AgSbS2 (P4122) by r2SCAN -> volume 22.4 Å³ per atom [lab value: AgSbS2 (C2/c): volume 23.17 Å³/atom (diffraction)]
rhombohedral CrKTe2 (R-3m) by HSE06 -> computed band gap 0.72 eV
IF3 (Pnma) by HSE06 -> computed band gap 3.63 eV
VWFe6 (P-6m2) by r2SCAN -> net magnetic moment 1.36 μB per atom
(001) triclinic NO2 surface (P-1) by r2SCAN+rVV10 (remark: perhaps lowered by a distortion) -> surface energy 0.11 J/m²
(100) c-N4Zr3 surface by r2SCAN (remark: may be polar) -> surface energy 2.00 J/m²
tetragonal GeSe3 (P43) by r2SCAN+rVV10 -> volume 26.4 Å³ per atom
K3LiGe2Si2 (Pnma) by HSE06 -> computed band gap 1.78 eV
Zn3InN3 (P2/m) by r2SCAN -> density 6.49 g/cm³, energy above competing phases 61 meV/atom, cohesive energy 3.01 eV/atom, states at Fermi level 0.00 per eV per atom
orthorhombic CoCuNa2Se2 (Pmma) by r2SCAN -> formation energy -0.63 eV per atom
monoclinic Cd4Hg3I2Te6 (Cm) by r2SCAN -> bulk modulus 23 GPa
Cd3(BO3)2 (R-3c) by G0W0 with spin-orbit coupling -> computed band gap 3.82 eV